According to TASK, Ba₂Mg₂TeSe₃ in Pm (remark: doubtful) has a direction-averaged hole mass mh (harmonic mean) of 0.476 m_0.
According to MS2, Pb₂AlTaO₆ in Fm3̄m (ε_biax = -3% in the (001) plane) has a calculated minimum direct band gap of 2.362 eV.
According to DFT-PBEsol, Ti₂C (dititanium carbide) in P4₂/mnm has a DOS near EF (about ±0.2 eV) of 0.672 states/eV per atom, an unscreened plasma energy averaged over polarisation directions of 3.824 eV, an in-plane Drude plasma frequency of 3.619 eV, an ωp ∥ c of 4.204 eV, a mean ρ0 × λ over crystal directions of 11.22 10⁻¹⁶ Ω m² and a basal-plane resistivity scaling figure of merit (ρ0λ) of 12.61 10⁻¹⁶ Ω m².
Experimentally, CaWO4 (I41/a) has a highest zone-centre phonon of 912 cm⁻¹ (scheelite, single crystal, Raman, Ag mode). At the DFT-r2SCAN level, CaWO4 in I41/a (remark: without LO-TO splitting) shows a highest optical phonon frequency at Γ of 926 cm^-1.
According to r2SCAN+SOC, MoPt₂Se₄Te₂ in P3̄m1 (remark: doubtful: the run may have ended in a false, metastable or unconverged electronic or spin state) has a total magnetic moment per atom of 0.01 μ_B/atom.
At the DFT-PBEsol level, LaMnCo₂ in R3̄m shows a volume of 17.0 Å³ per atom.
At the DFT-HSE06 level, CaLaN4 in C2 shows a calculated VBM–CBM gap of 0.00 eV.
At the HSE12s level, La₃Y₂LuSe₃S₃ in Cm shows a calculated VBM–CBM gap of 0.00 eV.
According to DFT-PBEsol, famatinite In₀.₂₅Ga₀.₇₅As (pressurized to 6 GPa) (remark: without LO-TO splitting) has a highest optical phonon frequency at Γ of 295 cm^-1.
At the rVV10 level, Hf2Pt2Se7Te in P3m1 (remark: without LO-TO splitting) shows a highest optical phonon frequency at Γ of 211 cm^-1.
According to DFT-PBEsol, LaBiCu₂O₂Te₂ in P4mm has a ρ_calc of 8.177 g cm⁻³, an average nearest-neighbor distance of 2.485 angstrom, a lattice parameter a of 4.078 angstrom, a unit cell dimension c of 9.306 angstrom and a mean bond length between the Bi site and its 4 nearest neighbours of 2.348 angstrom.
At the PET-MAD-S 1.6 (machine-learned potential) level, CdLa₃O in Pm3̄m (ε = +2% along [110], all other strain components zero) shows a lowest zone-center optical phonon frequency (negative if imaginary) of 58.44 cm^-1.
According to DFT-PBEsol, LaLuAg₂Cu₂Zn₆ in Imm2 ((010)-plane biaxial strain: +1.6%, cell clamped out of plane) (remark: without LO-TO splitting) has a highest optical phonon frequency at Γ of 228 cm^-1.
According to DFT-HSE06, Mg₂HgZn₂Se₅ in R3m has a calculated VBM–CBM gap of 1.55 eV.
When V2MoO8 (Cmm2) is measured, a = 3.62, b = 19.4, c = 4.13 Å (diffraction, on the paper's own axes). At the DFT-r2SCAN level, V₂MoO₈ in Cmm2 (-2.25% axial strain in the [010] direction) shows a lattice parameter a of 3.667 angstrom, a b-axis length of 18.72 angstrom, a ρ_calc of 3.724 g cm⁻³, an average nearest-neighbor distance of 1.717 angstrom, a shortest Mo nearest-neighbour distance of 1.687 angstrom and a longest Mo–X distance (X = first-shell neighbor) of 1.886 angstrom.
According to DFT-HSE06, Ga₄BAs₅ in I4̄m2 (-2% axial strain in the [100] direction) has a lowest zone-center optical phonon frequency (negative if imaginary) of 64.10 cm^-1.
According to HSEsol+SOC, ZrTiNb2N4 in Pmm2 has a DOS near EF (about ±0.2 eV) of 0.241 states/eV per atom.
According to DFT-HSE06, Th2NAsO in P3m1 (+0.5% biaxial strain in the (0001) plane) has a calculated minimum direct band gap of 1.765 eV.
At the vdW-DF3-opt2 level, MgZnS2 in P3m1 (+2.4% biaxial strain in the (0001) plane, other dimensions held) shows a calculated VBM–CBM gap of 2.08 eV.
At the DFT-PBEsol level, Hg4SSe2Te in Amm2 shows a GH of 14.04 GPa, a polycrystalline Young's modulus (Hill) of 38.49 GPa, an isotropic Poisson ratio (VRH) of 0.371, a longitudinal sound speed in the polycrystalline material of 2.943 km s⁻¹, a polycrystalline transverse sound velocity of 1.334 km s⁻¹ and a Debye temperature derived from elastic moduli of 145.0 K.
At the DFT (LDA) level, Pd₃Cu in Pmm2 shows a DOS near EF (about ±0.2 eV) of 1.442 states/eV per atom and a mean Fermi speed of 2.373 10⁵ m/s.
According to DFT (LDA), K₃ZnF₆ in P1̄ (remark: doubtful: a missing or small moment may come from starting with too little spin, or none) has a calculated VBM–CBM gap of 0.00 eV.
According to DFT (LDA), CuAu-ordered copper aluminum diselenide (-0.8% axial strain in the [110] direction) has a lowest zone-center optical phonon frequency (negative if imaginary) of 54.88 cm^-1.
According to AM05, ordered Hg₀.₂₅Mg₀.₇₅Te in Amm2 (+2% axial strain in the [001] direction) has a calculated VBM–CBM gap of 0.86 eV.